DFT results

Q: What does DFT (r2SCAN) give for orthorhombic Ni3Mo3AlTi5 [Cmm2]?
A: The mean atomic volume is 14 Å3/atom.

Task: estimate the SevenNet-0 (machine-learned potential) result for monoclinic AlGa2AsS3 [Cm].
Answer: mean atomic volume 23 Å3/atom

Q: What does rev-vdW-DF2 give for tetragonal Al4CuIr [P4/mcc]?
A: The mean atomic volume is 16 Å3/atom.

Q: What does DFT (PBEsol) give for tetragonal Al2Sr3O6 [I4/mmm] (under biaxial strain of +1.6% in the (001) plane)?
A: The mean atomic volume is 13 Å3/atom.

Q: What does SevenNet-l3i5 (machine-learned potential) give for monoclinic WNiO4 (under biaxial strain of -1.5% in the (100) plane) (remark: not the ground state)?
A: The mean atomic volume is 11 Å3/atom.
In the lab, unstrained WNiO4 (P2/c) shows a volume of 10.65 Å³/atom (diffraction).

Task: estimate the DFT (r2SCAN) result for Ni2In-type SnMg2 [P6_3/mmc].
Answer: mean atomic volume 24 Å3/atom
In experiments on SnMg2 (Fm-3m), the volume is 25.73 Å³/atom (diffraction).

Task: estimate the TM result for cubic Zn2NiHf [F-43m].
Answer: mean atomic volume 14 Å3/atom

Task: estimate the DFT (PBEsol) result for monoclinic Sb2S5 [C2/c].
Answer: mean atomic volume 24 Å3/atom